- Mg4ZnO5 (Immm): LDA (remark: without LO-TO splitting) highest-frequency Γ mode without LO–TO splitting 628 cm⁻¹
- InScO$_{3}$ (C2/m): MACE-MPA-0 (machine-learned potential) (remark: without LO-TO splitting) highest-frequency Γ mode without LO–TO splitting 617 cm⁻¹
- Li$_{2}$SrGa$_{2}$ (I4/mmm), +2% biaxial strain in the (001) plane: PBEsol (remark: without LO-TO splitting) highest-frequency Γ mode without LO–TO splitting 339 cm⁻¹
- ZrNbO$_{4}$ (P-4m2): PET-OMat-S (machine-learned potential) (remark: without LO-TO splitting) highest-frequency Γ mode without LO–TO splitting 605 cm⁻¹
- L12 PtNi$_{3}$ (Pm-3m): EAM (force field) (remark: without LO-TO splitting) highest-frequency Γ mode without LO–TO splitting 287 cm⁻¹
- Sn$_{5}$Ge$_{5}$Si$_{2}$ (Cm): PET-OMat-S (machine-learned potential) (remark: without LO-TO splitting) highest-frequency Γ mode without LO–TO splitting 373 cm⁻¹
- La$_{3}$RuAl$_{2}$O$_{9}$ (Cmmm): MACE-MPA-0 (machine-learned potential) (remark: without LO-TO splitting) highest-frequency Γ mode without LO–TO splitting 743 cm⁻¹
- Sr2ZrOsO6 (P4/mmm): MACE-MPA-0 (machine-learned potential) (remark: without LO-TO splitting) highest-frequency Γ mode without LO–TO splitting 729 cm⁻¹
- InSb (P4/mmm), at 1 GPa: PBEsol (remark: without LO-TO splitting) highest-frequency Γ mode without LO–TO splitting 150 cm⁻¹; vs measured: InSb (zinc blende, F-43m) at ambient pressure: highest zone-centre phonon 180 cm⁻¹ (Raman spectroscopy)
- WC-type chromium monocarbide, -3% biaxial strain in the (0001) plane, other dimensions held: PBE (remark: without LO-TO splitting) highest-frequency Γ mode without LO–TO splitting 653 cm⁻¹
- SnSi$_{4}$ (R3m), on the lattice of GeSi4: PET-OMat-S (machine-learned potential) (remark: without LO-TO splitting) highest-frequency Γ mode without LO–TO splitting 520 cm⁻¹
- zinc gallium sulfide (P-42m): PBEsol (remark: without LO-TO splitting) highest-frequency Γ mode without LO–TO splitting 344 cm⁻¹